Calculated properties

## SnIn$_2$Cu$_2$Sb (P$\bar{4}$m2, #115), +3% equibiaxial strain in (001)
DFT-PBEsol results
a: 4.635 Å
unit-cell parameter c: 6.180 Å
D$_{calc}$: 7.468 g/cm^3
mean nearest-neighbour distance: 2.783 Å
shortest In–neighbor distance in the first coordination shell: 2.794 Å
first-shell In bond distance (max.): 2.794 Å

## WMo3S8 (P-6m2)
DFT (LDA) results
remark: doubtful: it includes the strain energy of another functional's geometry
ΔH$_f$: -1.1 eV per atom

## TiKPCl (R3m, #160)
DFT-PBEsol results
remark: doubtful
near-Fermi-level density of states (DOS, window half-width ≈ 0.2 eV): 0.477 states/eV per atom
near-E$_F$ spin polarization: 85.00 %

## ordered SnZr$_{0.5}$Ti$_{0.5}$O$_3$ (Pmm2, #25), under uniaxial strain of -1.5% in the [010] direction
MACE-MPA-0 (machine-learned potential) results
total energy per atom referenced to zero strain: 0.993 meV atom⁻¹
uniaxial stress (tension positive): -1.417 GPa

## In$_2$PBr (Pmn2$_1$, #31), under uniaxial strain of -1.5% in the [100] direction
PBE+D3(BJ) results
total energy per atom referenced to zero strain: 1.201 meV atom⁻¹
uniaxial stress (tension positive): -0.890 GPa

## molybdenum(III) sulfide (P2$_1$/m, #11), +2.4% equibiaxial strain in (100)
DFT-PBE results
volume per atom: 17 Å3/atom
observed: unstrained Mo2S3 (P21/m): volume = 16.48 Å³/atom (diffraction)

## β-tetraphosphorus pentasulfide, pressurized to 2 GPa
rev-vdW-DF2 results
calculated VBM–CBM gap: 1.9 eV

## Ga$_2$CO (P$\bar{6}$m2, #187)
MACE-MPA-0 (machine-learned potential) results
minimum optical phonon frequency ω$_{min}$ at the Γ point (imaginary modes negative): -254.5 cm^-1

## VC (P-6m2), +1% biaxial strain in the (0001) plane
DFT (r2SCAN) results
minimum optical phonon frequency ω$_{min}$ at the Γ point (imaginary modes negative): 443.6 cm^-1

## ordered Sc$_{0.5}$Ga$_{0.5}$N (R$\bar{3}$m, #166)
DFT-PBEsol results
m$_h$* (harmonic average over directions): 0.644 m_0

## Ti$_4$C$_3$N (R$\bar{3}$m, #166), +2.4% equibiaxial strain in (0001)
DFT-PBEsol results
near-Fermi-level density of states (DOS, window half-width ≈ 0.2 eV): 0.200 states/eV per atom
total energy per atom referenced to zero strain: 20.23 meV atom⁻¹
direction-averaged in-plane stress σ$_{ip}$ (positive for tension): 13.52 GPa

## C15 YPt$_2$
DFT (LDA) results
volume per atom: 18 Å3/atom
observed: volume = 18.12 Å³/atom (diffraction)

## In$_2$GeSiO$_7$ (Cm, #8), -2% equibiaxial strain in (001)
DFT-PBEsol results
total energy per atom referenced to zero strain: 5.297 meV atom⁻¹
direction-averaged in-plane stress σ$_{ip}$ (positive for tension): -3.186 GPa

## ordered NiGe$_{0.25}$Si$_{0.75}$ (Pm, #6)
PET-OMat-S (machine-learned potential) results
Hill shear modulus: 58.04 GPa
E$_{VRH}$: 154.9 GPa
Poisson's ratio (Voigt–Reuss–Hill average): 0.334
longitudinal acoustic velocity (polycrystalline average): 5.987 km s⁻¹
transverse elastic wave velocity in the polycrystal: 2.987 km s⁻¹
Debye characteristic temperature from elastic data: 429.9 K

## Co2ReGa (Fm-3m)
DFT (LDA) results
net spin moment: 0.5 μB per atom

## ZnCd$_5$S$_6$ (R3, #146), (0001)-plane biaxial strain: -3%, cell clamped out of plane
PBE+D3(BJ) results
calculated smallest direct gap: 1.372 eV

## ZrLa$_2$CaO$_6$ (P2$_1$/c, #14)
DFT-PBEsol results
calculated smallest direct gap: 4.295 eV

## trisodium thioantimonite (R3c, #161)
PET-OMAD-S (machine-learned potential) results
C$_{44}$: 17.30 GPa
Poisson's ratio (Voigt–Reuss–Hill average): 0.246
longitudinal acoustic velocity (polycrystalline average): 3.964 km s⁻¹
transverse elastic wave velocity in the polycrystal: 2.300 km s⁻¹
Debye characteristic temperature from elastic data: 269.3 K

## ordered Cs$_{0.5}$Na$_{0.5}$Cl (Cmcm, #63)
DFT-PBEsol results
D$_{calc}$: 3.145 g/cm^3
mean nearest-neighbour distance: 2.902 Å
a: 4.280 Å
cell parameter along the b axis: 20.06 Å
unit-cell parameter c: 5.578 Å
mean distance between the sodium site and the 5 closest atoms: 2.745 Å

## KNbO3 (Pm-3m), -2.4% uniaxial strain along [111]
DFT-PBE results
volume per atom: 13 Å3/atom
observed: unstrained KNbO3 (P4mm): volume = 12.98 Å³/atom (diffraction)

## AlCu$_2$BC$_2$ (P$\bar{6}$m2, #187)
DFT-PBEsol results
ΔH$_f$: 0.8 eV per atom

## Mn3S2Se (I-4m2), -3.6% biaxial strain in the (001) plane, other dimensions held
DFT-PBE results
remark: not the ground state
mean nearest-neighbour distance: 2.404 Å
shortest Se–neighbor distance in the first coordination shell: 2.503 Å
first-shell Se bond distance (max.): 2.503 Å

## CdMoCs$_2$F$_6$ (Fm$\bar{3}$m, #225)
DFT (r2SCAN) results
remark: doubtful
volume per atom: 19 Å3/atom

## willemite-II trisilicon tetranitride (I$\bar{4}$3d, #220), +3% equibiaxial strain in (111)
DFT-PBE results
calculated smallest direct gap: 3.624 eV
observed: unstrained Si3N4 (Fd-3m): band gap = 5.05 eV

## β1-trinickel silicide
DFT (r2SCAN) results
volume per atom: 10 Å3/atom

## Sn$_5$MgO$_6$ (P4mm, #99), (001)-plane biaxial strain: +1.5%, cell clamped out of plane
r2SCAN+D3(BJ) results
m$_h$* (harmonic average over directions): 1.406 m_0
total energy per atom referenced to zero strain: 4.255 meV atom⁻¹
direction-averaged in-plane stress σ$_{ip}$ (positive for tension): 2.855 GPa

## LiNa$_2$ClBr$_2$ (P3m1, #156), -1% equibiaxial strain in (0001)
HSE06@PBE results
calculated smallest direct gap: 5.378 eV

## PdTiS$_4$ (P2/m, #10)
rVV10 results
minimum optical phonon frequency ω$_{min}$ at the Γ point (imaginary modes negative): -142.2 cm^-1

## lead dichloride (P$\bar{3}$m1, #164)
DFT (LDA) results
volume per atom: 29 Å3/atom
observed: PbCl2 (Pnma): volume = 25.91 Å³/atom (diffraction)

## Bi2FeAlO6 (R3), -0.75% biaxial strain in the (0001) plane
MACE-MPA-0 (machine-learned potential) results
total energy per atom referenced to zero strain: 1.385 meV atom⁻¹
direction-averaged in-plane stress σ$_{ip}$ (positive for tension): -2.393 GPa

## TaPbO$_3$ (Pm$\bar{3}$m, #221)
DFT-PBE results
remark: without LO-TO splitting
maximum zone-center phonon frequency (no LO-TO splitting): 523 cm^-1

## MgCd$_2$SeTe$_2$ (P3m1, #156)
PET-OMat-S+D3(BJ) (machine-learned potential) results
Hill shear modulus: 12.48 GPa
E$_{VRH}$: 34.03 GPa
C$_{11}$: 62.40 GPa
C$_{12}$: 33.12 GPa
C$_{13}$: 29.28 GPa
C$_{33}$: 66.90 GPa